Simulation summary

B-V$_2$O$_5$ (space group No. 15), +1.5% isotropic strain within the (010) plane by PBEsol => computed smallest direct gap 1.440 eV [measured: unstrained V2O5 (Pmmn): smallest direct gap 2.3 eV (powder, diffuse reflectance)]
Zn$_3$MgSeTe$_3$ (space group No. 25) by B1WC => computed smallest direct gap 2.185 eV
NaBC (space group No. 187) by HSE03 => computed smallest direct gap 1.672 eV
SnZrO$_4$ (space group No. 119), +1.6% isotropic strain within the (001) plane by HSE06 => computed smallest direct gap 5.142 eV
α-MoO$_3$ (space group No. 62), at the lattice parameters of TeO$_3$ by HSE06 => computed smallest direct gap 1.735 eV [measured: MoO3 (orthorhombic alpha-MoO3, Pnma): smallest direct gap 3.2 eV (nanostructure, diffuse reflectance spectroscopy)]
Ba2CaSb2 (space group P-3m1) by HSE06 => computed smallest direct gap 1.032 eV
OsSrCs$_2$O$_6$ (space group No. 225), at the lattice parameters of Rb$_2$SrOsO$_6$ by HSE06 => computed smallest direct gap 2.338 eV
GeHfO3 (space group P21/m) by HSE06 => computed smallest direct gap 3.591 eV
Sc2CuAgSe4 (space group Cm), at 6 GPa by r2SCAN => computed smallest direct gap 0.975 eV
ScAgS$_2$ (space group No. 156), at the lattice parameters of AgAlS$_2$ by HSE06 => computed smallest direct gap 2.215 eV
antifluorite Mg$_2$Ge (space group No. 225) by MS0 => computed smallest direct gap 1.516 eV [measured: smallest direct gap 1.64 eV]
BaLi$_4$As$_2$ (space group No. 166) by r²SCANh => computed smallest direct gap 2.120 eV
Sb4Se3 (space group Pnma), at 1.5 GPa by N12-SX => computed smallest direct gap 1.446 eV
MgCdSi2P4 (space group I-4) by HLE17 => computed smallest direct gap 2.423 eV
BiSeBr (space group No. 11), applied [010]–[100] shear of +1.12% by HSE06+D3 => computed smallest direct gap 2.339 eV, energy relative to the unstrained cell 0.055 meV/atom, shear stress 0.046 GPa [measured: BiSeBr (Pnma): smallest direct gap 1.54 eV (film, room-temperature photoluminescence peak)]
BeMgCsCl$_5$ (space group No. 1) by DD-RSH-CAM => computed smallest direct gap 9.155 eV